Computed values

compound  space group  system  functional  remark  result  experiment
AgAuPdSn(11-20) slab  #156  4.6 Å slab  TM  -  WF 4.63 eV  -
CaSnO3  #148  -  DD-RSH-CAM  -  computed largest spacing between adjacent energy levels near the Fermi level 6.149 eV; computed highest occupied to lowest unoccupied eigenvalue gap 6.149 eV  band gap = 4.4 eV (powder, optical absorption)
Sc2Zn2Sn  #127  -  DFT-LDA  doubtful: it includes the strain energy of another functional's geometry  E_form -0.48 eV atom⁻¹  -
Pt3Cu(11-20) slab  #166  4.1 Å slab  r2SCAN meta-GGA  -  WF 5.14 eV  -